Calculations on Fe2Ni2Co in R3m with EAM (force field) (remark: without LO-TO splitting) yield a highest optical phonon frequency at Γ of 289 cm^-1.
Calculations on Al3Ag in Pm-3m with PET-MAD-S 1.6 (machine-learned potential) (remark: without LO-TO splitting) yield a highest optical phonon frequency at Γ of 311 cm^-1.
Calculations on HfTiGe2Si2 in C2 with SevenNet-l3i5 (machine-learned potential) (remark: without LO-TO splitting) yield a highest optical phonon frequency at Γ of 371 cm^-1.
Calculations on VNbTaN3 in P3m1 with SevenNet-l3i5 (machine-learned potential) (remark: without LO-TO splitting) yield a highest optical phonon frequency at Γ of 855 cm^-1.
With PET-MAD-S 1.6 (machine-learned potential), we obtain for BeCaS4 in P21/c (remark: without LO-TO splitting) a highest optical phonon frequency at Γ of 460 cm^-1.
With PET-OMat-S (machine-learned potential), we obtain for Al3Ni2Ag in P2/m (remark: without LO-TO splitting) a highest optical phonon frequency at Γ of 335 cm^-1.
With PET-OMat-S (machine-learned potential), we obtain for rock-salt VC in Fm-3m (-2% biaxial strain in the (001) plane) (remark: without LO-TO splitting) a highest optical phonon frequency at Γ of 640 cm^-1.
With GFN1-xTB (tight binding), we obtain for an ultrathin sheet of ZrSe2 (uniaxial strain εyy = +6%, y in-plane and ⊥ shortest lattice vector) (remark: without LO-TO splitting) a highest optical phonon frequency at Γ of 197 cm^-1.
With DFT (PBEsol), we obtain for TiBaO2S in Pmm2 (biaxial ε∥ = -1.6%, (010) plane) (remark: without LO-TO splitting) a highest optical phonon frequency at Γ of 761 cm^-1.
When TaYO4 (C2/c) is measured, the highest zone-centre phonon is 825 cm⁻¹ (powder, Raman at room temperature). With SevenNet-l3i5 (machine-learned potential), we obtain for TaYO4 in Cmmm (remark: without LO-TO splitting) a highest optical phonon frequency at Γ of 778 cm^-1.
With PET-OMat-S (machine-learned potential), we obtain for AlTlPAs in R3m (remark: without LO-TO splitting) a highest optical phonon frequency at Γ of 401 cm^-1.
With PET-OMat-S (machine-learned potential), we obtain for Zr3CN in R3c (remark: without LO-TO splitting) a highest optical phonon frequency at Γ of 554 cm^-1.
Calculations on Al2InPAs2 in I-4m2 (P = 2 GPa) with DFT (PBEsol) (remark: without LO-TO splitting) yield a highest optical phonon frequency at Γ of 408 cm^-1.
With GFN1-xTB (tight binding), we obtain for YTi3N4 in Pm-3m (remark: without LO-TO splitting) a highest optical phonon frequency at Γ of 658 cm^-1.
With MACE-MPA-0 (machine-learned potential), we obtain for W2MoSi6 in C222 (+0.75% biaxial strain in the (001) plane) (remark: without LO-TO splitting) a highest optical phonon frequency at Γ of 431 cm^-1.
Measurements on CdS (F-43m) find a highest zone-centre phonon of 246 cm⁻¹ (film, 4.1 nm, 100 K, in situ resonant Raman). With DFT (PBE), we obtain for zinc-blende CdS in F-43m (remark: without LO-TO splitting) a highest optical phonon frequency at Γ of 218 cm^-1.
Calculations on Zr2PbBaO6 in Amm2 with SevenNet-l3i5 (machine-learned potential) (remark: without LO-TO splitting) yield a highest optical phonon frequency at Γ of 681 cm^-1.
Calculations on Al5Rh4Ru in P4/m with PET-OMat-S (machine-learned potential) (remark: without LO-TO splitting) yield a highest optical phonon frequency at Γ of 372 cm^-1.
Calculations on an ultrathin sheet of InTe with DFT-LDA (remark: without LO-TO splitting) yield a highest optical phonon frequency at Γ of 212 cm^-1.
With r2SCAN meta-GGA, we obtain for L12 TaRh3 in Pm-3m (remark: without LO-TO splitting) a highest optical phonon frequency at Γ of 228 cm^-1.
With LDA+U, we obtain for Na2O in Pn-3m (remark: without LO-TO splitting) a highest optical phonon frequency at Γ of 460 cm^-1.
Calculations on In2GaP3 in Imm2 (-0.8% uniaxial strain along [010]) with PET-OMAD-S (machine-learned potential) (remark: without LO-TO splitting) yield a highest optical phonon frequency at Γ of 358 cm^-1.
In experiments on unstrained PdK2C2 (P-3m1), the highest zone-centre phonon is 1850 cm⁻¹ (powder, Raman). Calculations on PdK2C2 in P-3m1 (biaxial ε∥ = -1.5%, (10-10) plane) with DFT (PBEsol) (remark: without LO-TO splitting) yield a highest optical phonon frequency at Γ of 1872 cm^-1.
With DFT-LDA, we obtain for In3As2Sb in I-4m2 (remark: without LO-TO splitting) a highest optical phonon frequency at Γ of 211 cm^-1.